Formula, Symmetry, Case, Method, Remark, Result, lab value
Bi2RuFeO6, R3, -2% biaxial strain in the (0001) plane, PBEsol, -, a-axis length 5.506 Å; unit-cell parameter c 13.82 Å; density 9.214 g/cm^3; mean nearest-neighbour (NN) spacing 2.054 Å; shortest Ru–neighbor distance in the first coordination shell 2.009 Å; maximum first-shell Ru–neighbour separation r_max 2.018 Å, -
Al4C3 (aluminum carbide), R-3m, -, PBE+D3(BJ), -, V/N 10.3 Å³ per atom, volume = 11.42 Å³/atom (diffraction)
wurtzite AlN, P63mc, "+1.5% biaxial strain in the (0001) plane, other dimensions held", r2SCAN, -, εs 8.5, "unstrained AlN (wurtzite, P63mc): static permittivity = 8.5 (approximate)"
Cu6SbAsS8, Pm, -, PBE, -, V/N 19.3 Å³ per atom, -
Ga4P2AsSb, R3m, -, PBE, without LO-TO splitting, highest Γ-point phonon frequency 343 cm⁻¹, -
ordered HfS0.5SeTe0.5, Cm, -, LDA, doubtful: it includes the strain energy of another functional's geometry, ΔEf -1.33 eV atom⁻¹, -
ordered WSe1.5Te0.5, -, "2D sheet, +0.8% in-plane biaxial strain", r2SCAN+SOC, -, hole effective mass (harmonic mean over directions) 0.321 m_e; energy relative to the unstrained structure 1.684 meV/atom; mean in-plane stress (σxx + σyy)/2 (negative in compression) 1.078 N/m, -
ordered Ge0.3125Si0.6875, Pm, (001) plane strained biaxially by +0.5%, PBEsol, -, V/N 21.1 Å³ per atom, -
wurtzite AlAs, P63mc, -, PBEsol, -, V/N 22.9 Å³ per atom, AlAs (F-43m): volume = 22.67 Å³/atom (diffraction)
H2CdO2, P-3m1, "-2.4% equibiaxial strain in (0001), other strain components zero", LDA, -, energy relative to the unstrained structure 7.443 meV/atom; avg. in-plane stress (+ = tension) -5.861 GPa, -
ordered GaTe0.5Se0.5, P-3m1, -, optB88-vdW, doubtful: the gap is so narrow that the bands may be inverted, conduction-band effective mass 0.07 m_e, -
TiGeO4, P-42_1m, constrained to the HfGeO4 lattice, PBEsol, -, hole effective mass (harmonic mean over directions) 1.749 m_e, -